Computed values

Crystal & Symmetry & System & Functional & Remark & Result & experiment \\
\hline
Na2Ti2As2O & I4/mmm, tetragonal & - & vdW-DF-cx & - & net spin moment 0.03 μB per atom & - \\
RbTiO(PO4) (rubidium titanyl phosphate) & Pna21, orthorhombic & - & r²SCAN & - & shear modulus (isotropic average) 55.2 GPa; isotropic modulus of elasticity E 137 GPa; polycrystalline Poisson's ratio ν 0.245; stiffness matrix element C11 166 GPa; stiffness matrix element C12 44.8 GPa; stiffness matrix element C13 50.1 GPa & - \\
IrS2 (iridium disulfide) & Pnma, orthorhombic & - & DFT-LDA & - & mean atomic volume 16.2 Å³/atom & volume 16.54 Å³/atom (diffraction) \\
CaGeO3 perovskite & Pnma & - & revPBE+D3 & - & shear modulus (isotropic average) 105 GPa; isotropic modulus of elasticity E 261 GPa; polycrystalline Poisson's ratio ν 0.248; stiffness matrix element C11 298 GPa; stiffness matrix element C12 107 GPa; stiffness matrix element C13 101 GPa & shear modulus 109.5 GPa (ultrasonic interferometry with synchrotron X-rays) \\
zincblende gallium phosphide & F-43m, cubic & - & LAK & - & calculated band gap 2.30 eV & band gap 2.24 eV (sphalerite, 298 K) \\
Heusler Rh2MnSn & Fm-3m, cubic & - & optB86b-vdW & in its own antiferromagnetic order & net spin moment 0.00 μB per atom & saturation moment per atom 0.775 μB (L2_1) \\
rutile tin dioxide & - & - & revPBE+D3 & - & unit-cell edge length a 4.793 Å; cell length c 3.231 Å & a = 4.72, c = 3.16 Å (rutile type) \\
In4Te3 (tetraindium tritelluride) & Pnnm, orthorhombic & - & HSE06, corrected for spin-orbit coupling & - & calculated band gap 0.57 eV & band gap 0.46 eV \\
NaAl11O17 (sodium beta-alumina) & P63/mmc, hexagonal & - & BEEF-vdW & - & unit-cell edge length a 5.658 Å; cell length c 22.809 Å & a = 5.61 Å (beta-alumina, 273 K, regression of lattice parameter data, value at 0 C) \\
RbSn2Br5 & I4/mcm, tetragonal & - & GGA-PBEsol & - & heat of formation -1.04 eV per atom & - \\
KAsSe2 & Cc & - & HSE06+D3 & - & calculated band gap 2.27 eV & - \\
Ba3InS4Cl & I4/mcm, tetragonal & structure relaxed with r2SCAN+rVV10 & G₀W₀@r²SCAN, plus r²SCAN's shift by spin-orbit coupling & - & calculated direct gap Eg^dir 4.65 eV & - \\
Ta4AlC3 & P63/mmc, hexagonal & - & BEEF-vdW & without LO-TO splitting & highest Γ-point phonon frequency 703 cm^-1 & highest zone-centre phonon 685 cm⁻¹ (α, highest Raman-active mode, E1g, Raman spectroscopy) \\
B2 MgAg & - & - & r²SCAN & - & compression modulus 71 GPa & bulk modulus 65.5 GPa (beta', single crystal, 300 K, from single-crystal elastic constants) \\
Li2In2GeSe6 & Cc, monoclinic & structure relaxed with r2SCAN+rVV10 & G₀W₀@r²SCAN & - & calculated band gap 2.71 eV & optical gap 2.3 eV (at an unstated temperature) \\
spinel ZnGa2O4 & Fd-3m & - & LAK & - & calculated direct gap Eg^dir 3.43 eV & - \\
monazite cerium phosphate & - & - & HSEsol & - & shear modulus (isotropic average) 58.6 GPa; isotropic modulus of elasticity E 152 GPa; polycrystalline Poisson's ratio ν 0.296; stiffness matrix element C11 271 GPa; stiffness matrix element C12 76.4 GPa; stiffness matrix element C13 74.8 GPa & shear modulus 58 GPa (polycrystal), Young's modulus 150 GPa (polycrystal) \\
rocksalt uranium monoxide & - & - & GGA-PBEsol & - & heat of formation -2.25 eV per atom & - \\
W5B21 & P63/m & - & rev-vdW-DF2 & - & unit-cell edge length a 8.981 Å; cell length c 6.359 Å & - \\
AuCu3-type uranium trialuminide & - & - & rev-vdW-DF2 & in its own antiferromagnetic order & net spin moment 0.00 μB per atom & - \\
MoBr3 (molybdenum tribromide) & Pmmn, orthorhombic & - & r²SCAN+rVV10 & - & unit-cell edge length a 6.124 Å; unit cell dimension b 11.392 Å; cell length c 6.577 Å & a = 6.077, b = 11.442, c = 6.605 Å (298 K, diffraction, on the paper's own axes) \\
rock-salt RbH & Fm-3m & - & HSE & - & mean atomic volume 27.1 Å³/atom & volume 27.50 Å³/atom (diffraction) \\
B1 calcium selenide & - & - & HSEsol & - & long-wavelength transverse optical (TO) phonon frequency 185 cm^-1 & zone-centre TO phonon 168 cm⁻¹ \\
LiCAF (LiCAF) & - & - & PBE0 & - & stiffness matrix element C33 110 GPa; stiffness matrix element C44 50.2 GPa; stiffness matrix element C66 38.3 GPa & - \\